We ran optPBE-vdW on MnIn2 in P4/mmm and found that its second-order elastic constant C<sub>12</sub> is 7.56 GPa, its second-order elastic constant C<sub>13</sub> is 29.29 GPa, its second-order elastic constant C<sub>33</sub> is 146.6 GPa, its second-order elastic constant C<sub>44</sub> is 28.40 GPa, its largest atomic spin magnetic moment is 2.507 μ_B and its Poisson's ratio (Voigt–Reuss–Hill average) is 0.242. We ran PBEsol on LuNiPt<sub>2</sub> in P4/mmm and found that its second-order elastic constant C<sub>12</sub> is 149.0 GPa, its second-order elastic constant C<sub>13</sub> is 149.0 GPa, its second-order elastic constant C<sub>33</sub> is 280.2 GPa, its second-order elastic constant C<sub>44</sub> is 103.5 GPa, its largest atomic spin magnetic moment is 0.322 μ_B and its Poisson's ratio (Voigt–Reuss–Hill average) is 0.301. When MnCo3 in P-6m2 is calculated with rVV10 (remark: doubtful), the second-order elastic constant C<sub>12</sub> is 172.1 GPa, the second-order elastic constant C<sub>13</sub> is 103.4 GPa, the second-order elastic constant C<sub>33</sub> is 405.5 GPa, the second-order elastic constant C<sub>44</sub> is 107.8 GPa, the largest atomic spin magnetic moment is 1.582 μ_B and the magnetocrystalline anisotropy K per atom (K > 0 for an easy axis) is 0.013 meV/atom. As measured, Co0.75Mn0.25 (alloy, Fm-3m) has an ordered moment of 0.6 μB (for Co, average moment). When AlFeRuTi in F-43m is calculated with PBEsol, the second-order elastic constant C<sub>12</sub> is 146.1 GPa, the second-order elastic constant C<sub>44</sub> is 106.4 GPa, the largest atomic spin magnetic moment is 0.804 μ_B, the Poisson's ratio (Voigt–Reuss–Hill average) is 0.291, the longitudinal wave speed c<sub>L</sub> in a polycrystal is 6.781 km s⁻¹ and the polycrystalline transverse sound velocity is 3.679 km s⁻¹. We ran PBEsol on FeRh<sub>2</sub>Zn in P4/mmm and found that its second-order elastic constant C<sub>12</sub> is 185.3 GPa, its second-order elastic constant C<sub>13</sub> is 177.6 GPa, its second-order elastic constant C<sub>33</sub> is 277.9 GPa, its second-order elastic constant C<sub>44</sub> is 121.2 GPa, its largest atomic spin magnetic moment is 3.163 μ_B and its magnetocrystalline anisotropy K per atom (K > 0 for an easy axis) is -0.002 meV/atom. We ran LDA on MnFe2In in P4/mmm and found that its second-order elastic constant C<sub>12</sub> is 164.1 GPa, its second-order elastic constant C<sub>13</sub> is 141.3 GPa, its second-order elastic constant C<sub>33</sub> is 177.8 GPa, its second-order elastic constant C<sub>44</sub> is 129.4 GPa, its largest atomic spin magnetic moment is 2.257 μ_B and its magnetocrystalline anisotropy K per atom (K > 0 for an easy axis) is 0.020 meV/atom. We ran PBEsol on GaMn<sub>2</sub>Ta in Fm-3m and found that its second-order elastic constant C<sub>12</sub> is 178.4 GPa, its second-order elastic constant C<sub>44</sub> is 137.9 GPa, its largest atomic spin magnetic moment is 1.135 μ_B, its Poisson's ratio (Voigt–Reuss–Hill average) is 0.298, its longitudinal wave speed c<sub>L</sub> in a polycrystal is 5.619 km s⁻¹ and its polycrystalline transverse sound velocity is 3.014 km s⁻¹. When WC-type vanadium(IV) carbide is calculated with PBEsol, the second-order elastic constant C<sub>12</sub> is 173.1 GPa, the second-order elastic constant C<sub>13</sub> is 158.3 GPa, the second-order elastic constant C<sub>33</sub> is 707.4 GPa, the second-order elastic constant C<sub>44</sub> is 119.4 GPa, the largest atomic spin magnetic moment is 0.419 μ_B and the Poisson's ratio (Voigt–Reuss–Hill average) is 0.278. Experiment gives VC (cubic, Fm-3m) a Poisson's ratio of 0.22. When Fe<sub>3</sub>Ir in P4/mmm is calculated with r2SCAN, the second-order elastic constant C<sub>12</sub> is 115.0 GPa, the second-order elastic constant C<sub>13</sub> is 164.8 GPa, the second-order elastic constant C<sub>33</sub> is 333.4 GPa, the second-order elastic constant C<sub>44</sub> is 137.6 GPa, the largest atomic spin magnetic moment is 3.029 μ_B and the Poisson's ratio (Voigt–Reuss–Hill average) is 0.294. We ran PBEsol on FePdS<sub>2</sub> in P-6m2 (on the lattice of VPdS2) and found that its second-order elastic constant C<sub>12</sub> is 50.65 GPa, its second-order elastic constant C<sub>13</sub> is 60.31 GPa, its second-order elastic constant C<sub>33</sub> is 306.3 GPa, its second-order elastic constant C<sub>44</sub> is 34.27 GPa, its largest atomic spin magnetic moment is 1.730 μ_B and its Poisson's ratio (Voigt–Reuss–Hill average) is 0.296. When CuFeTa<sub>2</sub> in P4/mmm is calculated with r2SCAN, the second-order elastic constant C<sub>12</sub> is 179.2 GPa, the second-order elastic constant C<sub>13</sub> is 186.2 GPa, the second-order elastic constant C<sub>33</sub> is 250.4 GPa, the second-order elastic constant C<sub>44</sub> is 60.82 GPa, the largest atomic spin magnetic moment is 1.693 μ_B and the Poisson's ratio (Voigt–Reuss–Hill average) is 0.386. When FeGaIr<sub>2</sub> in Fm-3m (at 6 GPa) is calculated with PBEsol, the second-order elastic constant C<sub>12</sub> is 253.3 GPa, the second-order elastic constant C<sub>44</sub> is 141.7 GPa, the largest atomic spin magnetic moment is 3.043 μ_B, the Poisson's ratio (Voigt–Reuss–Hill average) is 0.353, the longitudinal wave speed c<sub>L</sub> in a polycrystal is 5.048 km s⁻¹ and the polycrystalline transverse sound velocity is 2.403 km s⁻¹. When TaMnAl2 in P4/mmm is calculated with r2SCAN (remark: doubtful: it relaxed to a cell whose proportions differ from the given one's by over 8%), the second-order elastic constant C<sub>12</sub> is 24.77 GPa, the second-order elastic constant C<sub>13</sub> is 84.92 GPa, the second-order elastic constant C<sub>33</sub> is 171.7 GPa, the second-order elastic constant C<sub>44</sub> is 116.6 GPa, the largest atomic spin magnetic moment is 3.231 μ_B and the Poisson's ratio (Voigt–Reuss–Hill average) is 0.244. When trichromium silicide in Fm-3m is calculated with PBEsol, the second-order elastic constant C<sub>12</sub> is 197.9 GPa, the second-order elastic constant C<sub>44</sub> is 138.7 GPa, the largest atomic spin magnetic moment is 0.543 μ_B, the Poisson's ratio (Voigt–Reuss–Hill average) is 0.323, the longitudinal wave speed c<sub>L</sub> in a polycrystal is 7.236 km s⁻¹ and the polycrystalline transverse sound velocity is 3.700 km s⁻¹. Experiment gives Cr3Si (Pm-3n) a Poisson's ratio of 0.286. When FeInRh<sub>2</sub> in P4/mmm is calculated with PBEsol, the second-order elastic constant C<sub>12</sub> is 206.4 GPa, the second-order elastic constant C<sub>13</sub> is 166.9 GPa, the second-order elastic constant C<sub>33</sub> is 250.9 GPa, the second-order elastic constant C<sub>44</sub> is 98.90 GPa, the largest atomic spin magnetic moment is 3.168 μ_B and the magnetocrystalline anisotropy K per atom (K > 0 for an easy axis) is -0.157 meV/atom. When MoNi<sub>2</sub>Rh in P4/mmm is calculated with r2SCAN, the second-order elastic constant C<sub>12</sub> is 206.1 GPa, the second-order elastic constant C<sub>13</sub> is 208.1 GPa, the second-order elastic constant C<sub>33</sub> is 328.7 GPa, the second-order elastic constant C<sub>44</sub> is 155.4 GPa, the largest atomic spin magnetic moment is 0.630 μ_B and the Poisson's ratio (Voigt–Reuss–Hill average) is 0.326. We ran r2SCAN on CoGaSc<sub>2</sub> in P4/mmm and found that its second-order elastic constant C<sub>12</sub> is 60.16 GPa, its second-order elastic constant C<sub>13</sub> is 75.48 GPa, its second-order elastic constant C<sub>33</sub> is 116.1 GPa, its second-order elastic constant C<sub>44</sub> is 78.69 GPa, its largest atomic spin magnetic moment is 1.480 μ_B and its Poisson's ratio (Voigt–Reuss–Hill average) is 0.259. When manganese monoselenide in P6<sub>3</sub>/mmc is calculated with PBEsol (remark: not the ground state), the second-order elastic constant C<sub>12</sub> is 36.20 GPa, the second-order elastic constant C<sub>13</sub> is 25.76 GPa, the second-order elastic constant C<sub>33</sub> is 82.38 GPa, the second-order elastic constant C<sub>44</sub> is 39.18 GPa, the largest atomic spin magnetic moment is 3.544 μ_B and the Poisson's ratio (Voigt–Reuss–Hill average) is 0.229. We ran r2SCAN on Co<sub>2</sub>GeV in Fm-3m and found that its second-order elastic constant C<sub>12</sub> is 188.7 GPa, its second-order elastic constant C<sub>44</sub> is 138.3 GPa, its largest atomic spin magnetic moment is 1.195 μ_B and its Poisson's ratio (Voigt–Reuss–Hill average) is 0.320. When nickel is calculated with PBEsol, the second-order elastic constant C<sub>12</sub> is 186.1 GPa, the second-order elastic constant C<sub>44</sub> is 151.1 GPa, the largest atomic spin magnetic moment is 0.676 μ_B, the Poisson's ratio (Voigt–Reuss–Hill average) is 0.295, the longitudinal wave speed c<sub>L</sub> in a polycrystal is 6.356 km s⁻¹ and the polycrystalline transverse sound velocity is 3.426 km s⁻¹. When it is measured, the C12 is 147.3 GPa (single crystal, 293 K, adiabatic), the C44 is 125 GPa (cubic, single crystal, 298 K), the ordered moment is 0.6 μB (fcc, for Ni, 0 K, neutron diffraction), the Poisson's ratio is 0.32 (fcc, polycrystal, derived from measured elastic moduli), the longitudinal speed of sound is 6.04 km/s (polycrystal, 295 K) and the transverse speed of sound is 2929 m/s, or 2.929 km/s (293 K, unmagnetised, soft). When InLi<sub>2</sub>Pr in Fm-3m is calculated with PBEsol, the second-order elastic constant C<sub>12</sub> is 20.37 GPa, the second-order elastic constant C<sub>44</sub> is 32.25 GPa, the largest atomic spin magnetic moment is 2.051 μ_B, the Poisson's ratio (Voigt–Reuss–Hill average) is 0.190, the longitudinal wave speed c<sub>L</sub> in a polycrystal is 3.840 km s⁻¹ and the polycrystalline transverse sound velocity is 2.376 km s⁻¹. When AlCoCuMn in F-43m is calculated with r2SCAN, the second-order elastic constant C<sub>12</sub> is 113.9 GPa, the second-order elastic constant C<sub>44</sub> is 129.6 GPa, the largest atomic spin magnetic moment is 3.666 μ_B, the Poisson's ratio (Voigt–Reuss–Hill average) is 0.270, the longitudinal wave speed c<sub>L</sub> in a polycrystal is 5.823 km s⁻¹ and the polycrystalline transverse sound velocity is 3.267 km s⁻¹. We ran PBEsol on Au<sub>2</sub>TiZn in P4/mmm and found that its second-order elastic constant C<sub>12</sub> is 126.0 GPa, its second-order elastic constant C<sub>13</sub> is 134.9 GPa, its second-order elastic constant C<sub>33</sub> is 180.4 GPa, its second-order elastic constant C<sub>44</sub> is 78.22 GPa, its largest atomic spin magnetic moment is 0.623 μ_B and its Poisson's ratio (Voigt–Reuss–Hill average) is 0.369. When GaMn<sub>2</sub>Nb in Fm-3m is calculated with r2SCAN, the second-order elastic constant C<sub>12</sub> is 95.49 GPa, the second-order elastic constant C<sub>44</sub> is 95.16 GPa, the largest atomic spin magnetic moment is 3.471 μ_B, the Poisson's ratio (Voigt–Reuss–Hill average) is 0.284, the longitudinal wave speed c<sub>L</sub> in a polycrystal is 5.007 km s⁻¹ and the polycrystalline transverse sound velocity is 2.752 km s⁻¹.